Simulation summary

* tetragonal Sr2GaTaO6 (I4/m): r²SCAN E_f -3.05 eV/atom
* monoclinic Cu2SiS3 (P2_1/c): r²SCAN calculated density 3.79 g cm⁻³, energy relative to competing phases 44 meV atom⁻¹, energy of cohesion 4.07 eV/atom [measured: Cu2SiS3 (wurtzite, P63mc): density = 3.81 g/cm³ (300 K, high-temperature allotrope)]
* tetragonal CsNaS (P4/nmm): r²SCAN cell volume per atom 30.3 A^3/atom [measured: volume = 30.43 Å³/atom (diffraction)]
* rhombohedral Na2NiSn3O8 (R3m): HSE06 calculated smallest direct band-gap energy Eg,dir 3.65 eV, calculated density 4.98 g cm⁻³, energy relative to competing phases 40 meV atom⁻¹
* Hf2NiAl8 (P4/mmm): r2SCAN+DMFT at 600 K with a fixed double counting, paramagnetic Eg (DMFT, paramagnetic) 0.0 eV, DMFT mass enhancement 1/Z 1.01, γ per formula unit (DMFT) 10.3 mJ/(mol K²), largest equal-time local moment along one axis in DMFT 0.90 μ_B, maximum persistent local moment μ_loc (one Cartesian component, paramagnetic DMFT) 0.03 μ_B
* anti-CdI2-type Ti2O: r²SCAN bulk modulus 198 GPa
* hexagonal TaFeB (P-62m): r²SCAN largest atomic magnetic moment 1.64 μ_B, magnetisation μ0M 0.12 T, abs(P(EF)) 28 %, lowest energy among non-FM spin configurations, referenced to FM -107 meV per magnetic atom
* monoclinic Rb2K(CO3)F (C2): diffusion Monte Carlo on cohesion (with LDA's fixed nodes) atomisation energy per atom calculated with diffusion QMC 4.57 eV/atom
* ilmenite-type LiAsO3: AFQMC on cohesion (with the RPA's size correction) AFQMC atomization energy per atom 4.37 eV/atom, correlation share of E_coh 50 %
* HfNb2Mo (Immm), (015) surface: r²SCAN specific surface energy 2.40 J m-2
* SrO2 (I4/mmm): r2SCAN+rVV10 bulk modulus 92 GPa
* Sr2Nb2O7 (P21): HSE06 calculated smallest direct band-gap energy Eg,dir 4.30 eV [measured: Sr2Nb2O7 (layered perovskite, Cmc21): band gap = 3.9 eV]